Simulation summary

| crystal | space group | case | theory | remark | energy of formation [eV per atom] | observed |
|---|---|---|---|---|---|---|
| monoclinic Hf2Zr2N3 | C2/m | - | PET-MAD-S 1.6 (machine-learned potential) | - | -1.7 | - |
| rhombohedral MgSnF6 (magnesium hexafluorostannate) | R-3 | - | HSE | - | -3.0 | - |
| RuRhNi2Cu8 | I4/mmm | - | mBEEF | doubtful: it includes the strain energy of another functional's geometry | 0.1 | - |
| cubic CsVN2 | Fd-3m | - | HSE | - | -0.8 | - |
| hexagonal ScS (scandium monosulfide) | P63/mmc | - | GGA-PBEsol | - | -2.0 | ScS (Fm-3m): formation enthalpy = -413 kJ/mol, or -2.14 eV/atom (powder, 298 K, mass-loss Knudsen effusion) |
| TiNb3CN3 | R3m | - | PET-MAD-S 1.6 (machine-learned potential) | - | -1.3 | - |
| monoclinic Ag4Cd2SiGeS8 | Pm | - | r²SCAN | - | -0.5 | - |
| HfTiTaPd | P4mm | - | GGA-PBEsol | - | -0.3 | - |
| monoclinic Ti4CoNi3Si4 | Pm | - | r²SCAN | - | -0.8 | - |
| FeNi2 | Cmcm | - | r2SCAN+rVV10 | doubtful: it includes the strain energy of another functional's geometry | -0.1 | - |
| hexagonal LiCo6Ge6 | P6/mmm | - | SOGGA | doubtful: it includes the strain energy of another functional's geometry | -0.4 | - |
| cubic AgTeF6 | Fm-3m | - | PET-MAD-S 1.6 (machine-learned potential) | - | -1.8 | - |
| orthorhombic Sc4TaS2 | Cmcm | - | PET-MAD-S 1.6 (machine-learned potential) | - | -1.0 | - |
| tetragonal Ir3Rh5 | P4/mmm | - | HSE | doubtful: it includes the strain energy of another functional's geometry | 0.0 | - |
| orthorhombic CaZn2GaAl | Imm2 | - | r2SCAN+rVV10 | doubtful: it includes the strain energy of another functional's geometry | -0.4 | - |
| tetragonal Ag5F4Br | I4/m | - | PET-MAD-S 1.6 (machine-learned potential) | - | -1.0 | - |
| trigonal BaCa2RuFe2O9 | P3m1 | - | OFR2 | doubtful: it includes the strain energy of another functional's geometry | -2.0 | - |
| Mg2Al2Se3Te2 | P-3m1 | sheet, 1 layer | MACE-MPA-0+D3(BJ) (machine-learned potential) | - | -0.9 | - |
| monoclinic ordered W0.5Mo0.5O3 | Pm | atomically thin sheet, 1L | HSE | doubtful: it includes the strain energy of another functional's geometry | -2.0 | - |
| orthorhombic Fe8InGaAl6 | Fmmm | - | MS1 | doubtful: it includes the strain energy of another functional's geometry | -0.2 | - |
| tetragonal Sc5Co4Ga | P4/mmm | - | HSE | doubtful: it includes the strain energy of another functional's geometry | -0.5 | - |
| monoclinic Sr2Ag | C2/m | - | rev-vdW-DF2 | doubtful: it includes the strain energy of another functional's geometry | -0.2 | - |
| Ta3Cu2 | I4/mmm | - | PET-OMAD-S (machine-learned potential) | - | 0.0 | - |
| NiCu4Al5 | P4/mmm | - | mBEEF | doubtful: it includes the strain energy of another functional's geometry | -0.4 | - |